{"compound": "TiCrRu5Ir", "space_group": "Amm2", "system": "at 16 GPa", "method": "hybrid DFT (HSE06)", "frequency of the lowest Γ-point optical mode (negative values denote imaginary frequencies) [cm-1]": 109.8}
{"compound": "CaLi2Zn2", "space_group": "I4/mmm, no. 139", "method": "DFT-PBEsol", "ΔEf [eV/atom]": -0.06}
{"compound": "TiZnSb", "space_group": "P4/nmm, no. 129", "method": "hybrid DFT (HSE06)", "density of states N(E) averaged over approximately EF ± 0.2 eV [states/eV per atom]": 0.648}
{"compound": "rock-salt CsF", "system": "+0.75% biaxial strain parallel to (001)", "method": "DFT (r2SCAN)", "mean atomic volume [Å3/atom]": 27.5, "experiment": "unstrained CsF (Fm-3m): volume 27.11 Å³/atom (diffraction)"}
{"compound": "LaLuO3", "space_group": "Pnma", "method": "hybrid DFT (HSE06)", "theoretical band gap Eg [eV]": 6.31, "experiment": "optical gap 5.6 eV (perovskite)"}
{"compound": "RhTeS2", "space_group": "C2/m", "system": "+2.4% biaxial strain in the (001) plane", "method": "hybrid DFT (HSE06)", "frequency of the lowest Γ-point optical mode (negative values denote imaginary frequencies) [cm-1]": 25.84}
{"compound": "Ba2MgO2I2", "space_group": "I4/mmm, no. 139", "method": "SevenNet-0 (machine-learned potential)", "C44 [GPa]": 1.66, "Hill-averaged Poisson ratio": 0.236, "longitudinal wave velocity of the polycrystalline aggregate [km/s]": 2.342, "polycrystalline shear wave velocity [km/s]": 1.377, "θD^el [K]": 149.1}
{"compound": "Cd2PbS2Te", "space_group": "Imm2", "system": "on the lattice of Cd2HgS2Te", "method": "hybrid DFT (HSE06)", "theoretical direct band gap [eV]": 2.057}
{"compound": "La3FeGe", "space_group": "P4mm", "method": "N12", "remark": "without LO-TO splitting", "highest Γ-point phonon frequency [cm-1]": 139}
{"compound": "SrAuCuSi2", "space_group": "I-4m2, no. 119", "method": "PET-OMAD-S (machine-learned potential)", "mean atomic volume [Å3/atom]": 18.1}
{"compound": "TiCuAl4", "space_group": "P4/mmm, no. 123", "method": "DFT (r2SCAN)", "mean atomic volume [Å3/atom]": 18.0}
{"compound": "Al5N3O3", "space_group": "Pmm2", "method": "SevenNet-0 (machine-learned potential)", "ΔEf [eV/atom]": -2.09}
{"compound": "Zn2Hg4Se3S3", "space_group": "P1", "system": "on the lattice of Cd2Hg4Se3S3", "method": "hybrid DFT (HSE06)", "theoretical band gap Eg [eV]": 0.65}
{"compound": "Na2TlPO4", "space_group": "Imm2, no. 44", "method": "DFT-PBEsol", "remark": "without LO-TO splitting", "highest Γ-point phonon frequency [cm-1]": 996}
{"compound": "Pb2GeSn", "space_group": "Pmm2", "system": "at 4.5 GPa", "method": "DFT (LDA)", "density of states N(E) averaged over approximately EF ± 0.2 eV [states/eV per atom]": 0.135}
{"compound": "3R-WS2", "system": "[11-20], [0001] shear strain component = +2.25%", "method": "DFT (LDA)", "theoretical band gap Eg [eV]": 1.06, "experiment": "unstrained WS2 (3R, R3m): optical gap 2.07 eV"}
{"compound": "HfCoGe2", "space_group": "P4/nmm, no. 129", "system": "(110) biaxial strain, ε∥ = +4.5%, ε⊥ = 0", "method": "hybrid DFT (HSE06)", "remark": "doubtful: the k-mesh, or the interpolation on it, may be too coarse", "density of states N(E) averaged over approximately EF ± 0.2 eV [states/eV per atom]": 0.303}
{"compound": "La2ScSi2", "space_group": "Immm", "method": "DFT-PBEsol", "B0 [GPa]": 69}
{"compound": "TlPdF3", "space_group": "Pm-3m, no. 221", "method": "DFT (r2SCAN)", "density of states N(E) averaged over approximately EF ± 0.4 eV [states/eV per atom]": 0.280}
{"compound": "Sr4CdHgAs4", "space_group": "Cm, no. 8", "system": "-1% biaxial strain parallel to (001)", "method": "DFT (r2SCAN)", "frequency of the lowest Γ-point optical mode (negative values denote imaginary frequencies) [cm-1]": 47.34}
{"compound": "B4P3Sb", "space_group": "Amm2, no. 38", "system": "+0.75% axial strain in the [100] direction", "method": "PET-OMat-S (machine-learned potential)", "mean atomic volume [Å3/atom]": 13.4}
{"compound": "ScTiMn4", "space_group": "F-43m, no. 216", "method": "mBEEF", "remark": "doubtful", "ΔEf [eV/atom]": 0.09}
{"compound": "InAlPSb", "space_group": "P2221, no. 17", "method": "revTPSS", "ΔEf [eV/atom]": -0.15}
{"compound": "In7AlAs8", "space_group": "R3m, no. 160", "method": "DFT-PBEsol", "remark": "without LO-TO splitting", "highest Γ-point phonon frequency [cm-1]": 349}
{"compound": "MgPb2SnSe4", "space_group": "C2/m, no. 12", "method": "DFT (r2SCAN)", "remark": "without LO-TO splitting", "highest Γ-point phonon frequency [cm-1]": 192}
{"compound": "Ba2CaPbTe4", "space_group": "P2/m, no. 10", "method": "SevenNet-l3i5 (machine-learned potential)", "B0 [GPa]": 30}
{"compound": "La2CuGaAl6", "space_group": "P4mm, no. 99", "method": "hybrid DFT (HSE06)", "mean atomic volume [Å3/atom]": 20.2}
{"compound": "Cd2Pb2STe3", "space_group": "P3m1, no. 156", "method": "PET-MAD-S 1.6 (machine-learned potential)", "mean atomic volume [Å3/atom]": 38.0}
{"compound": "RbLiTeF6", "space_group": "P312", "method": "PBEsol+D3", "mean atomic volume [Å3/atom]": 17.5}
{"compound": "Al4N3P", "space_group": "P3m1", "method": "rev-vdW-DF2", "mean atomic volume [Å3/atom]": 12.6}
{"compound": "TeAsBr", "space_group": "P3m1, no. 156", "method": "PET-OMat-S+D3(BJ) (machine-learned potential)", "ΔEf [eV/atom]": -0.36}
{"compound": "MgInIBrCl", "space_group": "Pmmm, no. 47", "method": "vdW-DF", "remark": "doubtful: the cell and its end members may not have kept one structure", "ΔE_mix vs. P4/mmm MgInBr2Cl and P4/mmm MgInI2Cl [meV per atom]": 4.974}